Computed values

- CoPtGeSi (P21), (001) surface, 16.5 Å film: PBEsol DOS within ~0.2 eV of E$_F$ 0.395 states/eV per atom
- Se$_4$SnZr, ultrathin sheet: LDA a-axis length 3.681 Å, unit cell dimension b 6.649 Å, average nearest-neighbor distance 2.668 Å, separation of the outermost nuclei along the surface normal 3.183 Å, avg. distance from Se to its 3 NNs 2.688 Å
- Ge$_2$PdPt$_3$Si$_2$ (#6): PET-OMat-S (machine-learned potential) Hill-averaged shear modulus G$_H$ 52.46 GPa, Young's modulus (Voigt–Reuss–Hill average) 140.9 GPa, highest Gamma-point phonon wavenumber of the calculated cell 368.1 cm⁻¹, ΔH$_{mix}$ relative to Pt$_2$GeSi (Pm) and Pd$_2$GeSi (Pm) -0.953 meV atom⁻¹
- YNiO3 (Pnma): r2SCAN+rVV10 largest local spin magnetic moment μ$_{spin}$ 0.961 μ_B [experimental value: YNiO3 (monoclinic distorted perovskite, insulating state, P21/c): ordered moment 1.4 μB (powder, for Ni)]
- Al$_2$Ga (#12), (100)-oriented surface, 21.0 Å film: LDA (remark: doubtful: it includes the strain energy of another functional's geometry) E$_{surf}$ 0.9 J/m2
- MoN$_4$Ti$_4$V$_3$ (#25): PBEsol a-axis length 3.928 Å, unit cell dimension b 4.192 Å, length of lattice vector c 8.523 Å
- Al$_2$AsP (#115): PBEsol density 3.071 g/cm^3, average nearest-neighbor distance 2.399 Å, avg. distance from P to its 4 NNs 2.385 Å, avg. distance from As to its 4 NNs 2.440 Å
- Li2FeTe2 (P-4m2): revPBE (remark: not the ground state) largest local spin magnetic moment μ$_{spin}$ 3.297 μ_B
- HZO (HfZrO$_4$) (#4), neutral native O interstitial ($\mathrm{O_{i}}$), 24-atom cell, from the pure elements: MACE-MPA-0+D3(BJ) (machine-learned potential) E$_{form}$ 1.5 eV
- Ag$_2$Na (#227), neutral interstitial H ($\mathrm{H_{i}}$), 24-atom cell: PBE DOS within ~0.4 eV of E$_F$ 0.275 states/eV per atom
- MoReS$_4$ (#12), ultrathin sheet, 2 layers: r2SCAN+rVV10 theoretical energy gap 0.0 eV
- Bi$_2$Ca$_2$OSr$_2$ (#44), (100)-oriented surface, 4.8 Å film: HSE06 theoretical energy gap 1.0 eV